DFT results

| compound | symmetry | case | observed | method | remark | result |
|---|---|---|---|---|---|---|
| AgBiP2S6 | #2 | geometry: r2SCAN-rVV10 | band gap 1.7 eV (powder, 295 K, diffuse reflectance) | PBE0 | it relaxed far from the starting structure | theoretical least direct gap 2.80 eV |
| spinel Na2O4W | - | - | volume 13.59 Å³/atom (298 K, diffraction) | PBE0 | - | volume 14 Å³/atom |
| Magnéli phase O7V4 | - | - | - | optB86b-vdW | - | magnetic moment 0.5 μB/atom |
| yuanjiangite (AuSn) | - | - | formation enthalpy -30.5 kJ/mol (hexagonal, 298 K) | PET-MAD (a learned potential that was trained on r2SCAN), at its own relaxed structure and not DFT's | - | formation energy -0.1 eV/atom |
| cubic perovskite CoF3Rb | - | - | - | rev-vdW-DF2 | - | volume 14 Å³/atom |
| TlHgCl3 (thallium mercury chloride) | #62 | geometry: r2SCAN-rVV10 | band gap 2.74 eV (single crystal, 292 K, optical absorption edge) | DD-r2SCANH with spin-orbit coupling | - | theoretical band gap 4.3 eV |
| spinel Fe2MnO4 | - | - | - | r2SCAN+U | - | isotropic shear modulus 64.5 GPa; isotropic Young's modulus 172 GPa; isotropic Poisson's ratio 0.333; elastic constant C11 229 GPa; elastic constant C12 143 GPa; elastic constant C13 143 GPa |
| rock-salt NTi | - | - | volume 9.49 Å³/atom (diffraction) | r2SCAN0 | - | volume 9 Å³/atom |
| Au2HfAl intermetallic | #225 | - | a = 6.55 Å (Cu2AlMn type, from two-phase alloy of this nominal composition, X-ray powder diffraction) | RPBE | - | lattice constant a 6.669 Å |
| CaH2O2 | #164 | - | bulk modulus 32.4 GPa (trigonal portlandite (brucite group), single crystal, Brillouin spectroscopy) | RPBE, Reuss's bound, as under hydrostatic pressure | - | bulk modulus 4 GPa |
| hexagonal Na3Sb | - | - | formation enthalpy -227 kJ/mol (hexagonal, 298 K) | r2SCAN0 | - | formation energy -0.6 eV/atom |
| Ti2Ag intermetallic | #139 | - | a = 2.95 Å (MoSi2 type (C11b)) | rev-vdW-DF2 | - | lattice constant a 2.915 Å; lattice constant c 11.945 Å |
| Ru2Si3 (ruthenium silicide) | #60 | - | volume 13.45 Å³/atom (diffraction) | rev-vdW-DF2 | - | volume 14 Å³/atom |
| KCu4AsS4 | P21 | on the r2SCAN structure | - | HSE06 with spin-orbit coupling | - | theoretical least direct gap 2.27 eV |
| tetragonal O3PbTi | #99 | - | formation enthalpy -1198.7 kJ/mol (macedonite, 298.15 K) | optB86b-vdW | - | formation energy -2.5 eV/atom |
| GdScS3 (gadolinium scandium sulfide) | #62 | geometry optimized with r2SCAN | band gap 2.1 eV (optical band gap) | LC-ωPBE | - | theoretical band gap 7.6 eV |